First-principles data

Q: What does SevenNet-l3i5 (machine-learned potential) give for FeCoNi6 (P4/mmm)?
A: The volume is 11 Å³/atom.

Q: What does BLYP give for Ir2PdPt3Si3 (Amm2, #38)?
A: The volume is 16 Å³/atom.

Task: estimate the PBE+D3(BJ) result for AgAlOSe (Pmm2, #25).
Answer: volume 24 Å³/atom

Task: estimate the PBE result for YSc2InN4 (R3m) (+0.75% biaxial strain in the (0001) plane).
Answer: volume 13 Å³/atom

In the lab, CoIn3 (P42/mnm) shows a volume of 20.68 Å³/atom (diffraction).
Q: What does PBEsol give for CoIn3 (P42/mnm, #136)?
A: The volume is 20 Å³/atom.

Task: estimate the PBEsol result for Pb6S5Se (C2/m) (+3% biaxial strain in the (100) plane).
Answer: volume 27 Å³/atom

Q: What does SevenNet-0 (machine-learned potential) give for Au2GaGd2Sb (P-6m2, #187)?
A: The volume is 23 Å³/atom.

In experiments on ZnS (P63mc), the volume is 19.81 Å³/atom (diffraction).
Q: What does PBE give for 2H-zinc sulfide?
A: The volume is 20 Å³/atom.

Q: What does PBEsol give for GePt6Si2 (P-6, #174) (+3% biaxial strain in the (0001) plane)?
A: The volume is 15 Å³/atom.

Q: What does PET-OMAD-S (machine-learned potential) give for Ga4C3 (R-3m)?
A: The volume is 12 Å³/atom.

Q: What does PBEsol give for Bi3AlO6 (Imm2)?
A: The volume is 14 Å³/atom.

Task: estimate the PET-OMat-S (machine-learned potential) result for MgNiZn (Imma).
Answer: volume 15 Å³/atom

Task: estimate the Tersoff (force field) result for wurtzite Si0.5Ge0.5 (P63mc, #186).
Answer: volume 21 Å³/atom

Task: estimate the SevenNet-l3i5 (machine-learned potential) result for cubic perovskite LiO3W (Pm-3m, #221).
Answer: volume 12 Å³/atom

Q: What does rev-vdW-DF2 give for PbSiCSn (Pmm2)?
A: The volume is 23 Å³/atom.

Q: What does PBE+D3(BJ) give for ordered AlSe0.5S0.5 (P-3m1, #164)?
A: The volume is 23 Å³/atom.

Q: What does PBE give for Co4NiRh (Cm, #8) (+3% biaxial strain in the (001) plane)?
A: The volume is 12 Å³/atom.

In experiments on unstrained BaPbO3 (Imma), the volume is 15.44 Å³/atom (diffraction).
Q: What does r²SCAN give for orthorhombic perovskite barium metaplumbate (+1% uniaxial strain along [100])?
A: The volume is 16 Å³/atom.

Task: estimate the SevenNet-l3i5 (machine-learned potential) result for BiGeSbTe4 (P2, #3).
Answer: volume 34 Å³/atom

Q: What does PBEsol give for AlHf2N3Ti2 (P-3m1, #164) (at 16 GPa)?
A: The volume is 11 Å³/atom.

Task: estimate the PBEsol result for CoNiPd2 (P3m1, #156).
Answer: volume 13 Å³/atom

Q: What does PET-OMat-S+D3(BJ) (machine-learned potential) give for AlN5Sc3Y (Cm, #8) (+1% biaxial strain in the (010) plane)?
A: The volume is 12 Å³/atom.

Task: estimate the PBEsol result for Mo5Ag2 (Fmmm).
Answer: volume 16 Å³/atom

Q: What does SevenNet-0 (machine-learned potential) give for FeNi2 (Cmcm, #63)?
A: The volume is 11 Å³/atom.